Simulation summary

With r2SCAN meta-GGA, we obtain for cubic perovskite BaTiO₃ (relaxed from Pmmm) a volume of 12.7 Å³/atom. In the lab, BaTiO3 (Pm-3m) shows a volume of 13.61 Å³/atom (diffraction).
Calculations on Ge₂InSbTe₅ (space group P3m1) with rev-vdW-DF2 yield a volume of 31.2 Å³/atom.
Calculations on CuScGaC2 (space group P-4m2) with DFT (PBEsol) yield a density of 5.148 g/cm³, an average nearest-neighbor distance of 2.194 Å, a lattice parameter a of 3.724 Å, a c lattice constant of 4.705 Å and an avg. NN distance at the Cu site (4 neighbors) of 2.188 Å.
With SevenNet-l3i5 (machine-learned potential), we obtain for GeCdZn₄O₆ (space group Cm) a Hill shear modulus of 22.50 GPa, an E_VRH of 62.79 GPa, a Voigt-Reuss-Hill Poisson ratio ν_VRH of 0.395, an aggregate compressional wave velocity VP of 4.872 km/s, a transverse acoustic velocity vT in polycrystalline form of 2.027 km/s and a Debye characteristic temperature from elastic data of 285.2 K.
Calculations on ZrCl₃ (space group P6₃/mcm) (biaxially strained by -3.6% in the (101̄0) plane, cell otherwise fixed) with DFT-LDA yield a strain-induced change in total energy of 17.21 meV per atom and an avg. in-plane stress (+ = tension) of -3.776 GPa.
Calculations on Mg₂CdZn₂S₅ (space group Imm2) with DFT (PBEsol) yield a theoretical E_gap of 2.05 eV.
Calculations on PbSiGe₂ (space group P3m1) ((0001)-plane biaxial strain: +2%) with DFT (PBEsol) yield a lattice parameter a of 4.224 Å, a c lattice constant of 13.81 Å, a density of 5.924 g/cm³, an average nearest-neighbor distance of 2.516 Å, a shortest Si–neighbor distance in the first coordination shell of 2.403 Å and a longest Si–neighbour distance in the first coordination sphere of 2.684 Å.
With r2SCAN meta-GGA, we obtain for CaSn₃Se₂S₂ (space group P4/mmm) ((001)-plane biaxial strain: -1%) a strain-induced change in total energy of 2.391 meV per atom and an avg. in-plane stress (+ = tension) of -1.539 GPa.
Calculations on Ta2Nb4C3 (space group C2/m) (C2/m order with 44% unlike pairs) with SevenNet-0 (machine-learned potential) yield a volume of 14.2 Å³/atom.
With PET-MAD-S 1.6+D3(BJ) (machine-learned potential), we obtain for TlAlPAs (space group P3m1) a ΔHf of -0.20 eV atom⁻¹.
Calculations on a sheet of Ti2MoS4Se2 (on the lattice of W2MoS4Se2) with DFT (PBE) (remark: doubtful) yield a work function of 5.94 eV.
With GW (G₀W₀@PBE), we obtain for WMoS₄ (space group P6̄m2) ((0001)-plane biaxial strain: +1%) a theoretical E_gap of 1.24 eV. Experimentally, unstrained WMoS4 (alloy, P63/mmc) has a band gap of 1.4 eV (photoluminescence at ambient conditions).